DFT results

| Formula | Symmetry | Case | Method | Result | expt. |
|---|---|---|---|---|---|
| LaPbAlSnO6 | F-43m | - | r²SCAN | crystal density 8.038 g cm⁻³; average nearest-neighbour interatomic distance 2.088 Å; lattice parameter along the a axis 7.861 Å; average distance from the Sn site to its 6 nearest neighbors 2.032 Å | - |
| zinc indium gallium oxide (Zn3InGaO6) | No. 160 | - | GGA-PBE | crystal density 5.849 g cm⁻³; average nearest-neighbour interatomic distance 2.003 Å; lattice parameter along the a axis 3.339 Å; c 42.05 Å; average distance from the Ga site to its 5 nearest neighbors 1.956 Å | - |
| tungsten molybdenum selenide (WMoSe4) | No. 187 | - | PBE+D3(BJ) | crystal density 8.318 g cm⁻³; average nearest-neighbour interatomic distance 2.532 Å; lattice parameter along the a axis 3.280 Å; c 12.77 Å; average distance from the Se site to its 3 nearest neighbors 2.532 Å | - |
| ramsdellite-type TiO2 | - | - | GGA-PBE | crystal density 3.761 g cm⁻³; average nearest-neighbour interatomic distance 1.890 Å; lattice parameter along the a axis 9.525 Å; lattice parameter b 2.979 Å; c 4.971 Å; average distance from the Ti site to its 6 nearest neighbors 1.986 Å | density = 3.87 g/cm³ (TiO2-R (ramsdellite)), a = 9.459, b = 2.958, c = 4.902 Å (diffraction, on the paper's own axes) |
| Al3As2Sb | No. 8 | - | r²SCAN | crystal density 3.912 g cm⁻³; average nearest-neighbour interatomic distance 2.494 Å; lattice parameter along the a axis 13.68 Å; lattice parameter b 4.135 Å; c 11.68 Å; lattice angle β of the conventional cell 115.1 ° | - |
| NiCu2 | Fm-3m | - | GGA-PBE | crystal density 7.447 g cm⁻³; average nearest-neighbour interatomic distance 2.378 Å; lattice parameter along the a axis 5.493 Å; average distance from the Cu site to its 4 nearest neighbors 2.378 Å | - |
| Na2BiAsSnS6 | No. 143 | - | LDA | crystal density 4.313 g cm⁻³; average nearest-neighbour interatomic distance 2.548 Å; lattice parameter along the a axis 6.527 Å; c 6.689 Å; first-shell ⟨d⟩ at the Na site 3.117 Å | - |
| Zn2As2O7 | No. 12 | - | GGA-PBEsol | crystal density 4.981 g cm⁻³; average nearest-neighbour interatomic distance 1.768 Å; lattice parameter along the a axis 6.466 Å; lattice parameter b 8.589 Å; c 4.824 Å; lattice angle β of the conventional cell 102.2 ° | - |
| GeCTe4 | No. 9 | - | GGA-PBE | crystal density 4.982 g cm⁻³; average nearest-neighbour interatomic distance 2.340 Å; lattice parameter along the a axis 13.55 Å; lattice parameter b 9.666 Å; c 6.322 Å; lattice angle β of the conventional cell 106.6 ° | - |
| cubic LaTiO3 | - | - | GGA-PBEsol | crystal density 6.537 g cm⁻³; average nearest-neighbour interatomic distance 2.115 Å; lattice parameter along the a axis 3.907 Å; average distance from the Ti site to its 6 nearest neighbors 1.953 Å | a = 3.92 Å (diffraction) |
| Ba2NiCdC6 | Fm-3m | - | GGA-PBEsol | crystal density 5.654 g cm⁻³; average nearest-neighbour interatomic distance 2.143 Å; lattice parameter along the a axis 8.473 Å; average distance from the Ni site to its 6 nearest neighbors 1.864 Å | - |
| titanium silicide (Ti2Si) | No. 166 | - | GGA-PBE | crystal density 3.915 g cm⁻³; average nearest-neighbour interatomic distance 2.476 Å; lattice parameter along the a axis 3.581 Å; c 14.19 Å; average distance from the Si site to its 6 nearest neighbors 2.476 Å | - |
| Sc3C2F | No. 164 | P-3m1 atomic arrangement with 17% mixed pairs | r²SCAN | crystal density 3.669 g cm⁻³; average nearest-neighbour interatomic distance 2.329 Å; lattice parameter along the a axis 3.277 Å; c 17.31 Å | - |
| InAlNAs | No. 160 | - | GGA-PBE | crystal density 5.336 g cm⁻³; average nearest-neighbour interatomic distance 2.158 Å; lattice parameter along the a axis 3.082 Å; c 26.18 Å; average distance from the Al site to its 3 nearest neighbors 1.863 Å | - |
| MoWO4 | Cmmm | - | GGA-PBEsol | crystal density 8.717 g cm⁻³; average nearest-neighbour interatomic distance 1.964 Å; lattice parameter along the a axis 6.966 Å; lattice parameter b 6.995 Å; c 2.688 Å; average distance from the Mo site to its 6 nearest neighbors 2.018 Å | - |
| Mg2ScNbO6 | Pmm2 | - | GGA-PBEsol | crystal density 3.477 g cm⁻³; average nearest-neighbour interatomic distance 1.914 Å; lattice parameter along the a axis 3.704 Å; lattice parameter b 7.609 Å; c 4.787 Å; average distance from the Mg site to its 6 nearest neighbors 2.296 Å | - |
| scandium gallium aluminum nitride (Sc4Ga3AlN8) | No. 81 | - | GGA-PBE | crystal density 4.206 g cm⁻³; average nearest-neighbour interatomic distance 2.002 Å; lattice parameter along the a axis 4.709 Å; c 9.399 Å; average distance from the Sc site to its 4 nearest neighbors 2.098 Å | - |
| GeAlAsSe | No. 123 | - | GGA-PBE | crystal density 5.170 g cm⁻³; average nearest-neighbour interatomic distance 2.713 Å; lattice parameter along the a axis 3.873 Å; c 5.427 Å; average distance from the Ge site to its 6 nearest neighbors 2.730 Å | - |
| sulvanite-type Cu3NbS4 | No. 215 | - | GGA-PBE | crystal density 4.020 g cm⁻³; average nearest-neighbour interatomic distance 2.340 Å; lattice parameter along the a axis 5.541 Å; average distance from the Nb site to its 4 nearest neighbors 2.320 Å | a = 5.501 Å (powder XRD) |
| Mn2Ni4HgGe | R-3m | - | GGA-PBE | crystal density 9.769 g cm⁻³; average nearest-neighbour interatomic distance 2.471 Å; lattice parameter along the a axis 4.185 Å; c 20.77 Å; first-shell ⟨d⟩ at the Ni site 2.691 Å | - |
| TaHf2Si3C6 | No. 156 | - | GGA-PBEsol | crystal density 7.601 g cm⁻³; average nearest-neighbour interatomic distance 1.973 Å; lattice parameter along the a axis 3.258 Å; c 16.50 Å; average distance from the Hf site to its 4 nearest neighbors 2.114 Å | - |
| beta′-AgZn | Pm-3m | - | GGA-PBEsol | crystal density 9.472 g cm⁻³; average nearest-neighbour interatomic distance 2.702 Å; lattice parameter along the a axis 3.120 Å; average distance from the Ag site to its 8 nearest neighbors 2.702 Å | a = 3.162 Å (CsCl type (B2)) |
| AlBSb2 | Amm2 | - | rVV10 | crystal density 4.647 g cm⁻³; average nearest-neighbour interatomic distance 2.413 Å; lattice parameter along the a axis 5.974 Å; lattice parameter b 3.811 Å; c 26.48 Å; first-shell ⟨d⟩ at the Sb site 2.378 Å | - |
| BaSnO2 | P4mm | - | rVV10 | crystal density 6.280 g cm⁻³; average nearest-neighbour interatomic distance 2.366 Å; lattice parameter along the a axis 4.336 Å; c 4.052 Å | - |
| AlIn3O6 | R3 | - | GGA-PBEsol | crystal density 6.710 g cm⁻³; average nearest-neighbour interatomic distance 1.996 Å; lattice parameter along the a axis 5.337 Å; c 14.07 Å; average distance from the Al site to its 6 nearest neighbors 1.950 Å | - |
| Si2GeP4 | No. 11 | - | GGA-PBEsol | crystal density 2.748 g cm⁻³; average nearest-neighbour interatomic distance 2.259 Å; lattice parameter along the a axis 9.639 Å; lattice parameter b 3.702 Å; c 9.822 Å; lattice angle β of the conventional cell 119.4 ° | - |
| Nb3Si4As2 | No. 21 | - | GGA-PBEsol | crystal density 6.693 g cm⁻³; average nearest-neighbour interatomic distance 2.567 Å; lattice parameter along the a axis 4.815 Å; lattice parameter b 8.340 Å; c 6.683 Å; average distance from the Nb site to its 10 nearest neighbors 2.721 Å | - |
| Cu-Ni compound Cu11Ni | No. 187 | - | GGA-PBE | crystal density 8.815 g cm⁻³; average nearest-neighbour interatomic distance 2.555 Å; lattice parameter along the a axis 2.564 Å; c 25.08 Å; average distance from the Cu site to its 12 nearest neighbors 2.564 Å | - |
| Ru-Co compound Ru3Co2 | No. 164 | - | GGA-PBE | crystal density 10.15 g cm⁻³; average nearest-neighbour interatomic distance 2.411 Å; lattice parameter along the a axis 3.976 Å; c 5.030 Å; average distance from the Co site to its 11 nearest neighbors 2.543 Å | - |
| bismuth bromide (Bi7Br3) | No. 12 | - | PBE+D3(BJ) | crystal density 8.540 g cm⁻³; average nearest-neighbour interatomic distance 2.997 Å; lattice parameter along the a axis 17.72 Å; lattice parameter b 5.102 Å; c 7.502 Å; lattice angle β of the conventional cell 102.5 ° | - |
| Co-Au-Pb compound CoAuPb4 | No. 97 | - | GGA-PBE | crystal density 12.21 g cm⁻³; average nearest-neighbour interatomic distance 2.990 Å; lattice parameter along the a axis 7.160 Å; c 5.755 Å; average distance from the Co site to its 10 nearest neighbors 3.012 Å | - |
| AlB4Sb5 | No. 160 | - | GGA-PBE | crystal density 5.523 g cm⁻³; average nearest-neighbour interatomic distance 2.323 Å; lattice parameter along the a axis 3.826 Å; c 48.31 Å; first-shell ⟨d⟩ at the Sb site 2.320 Å | - |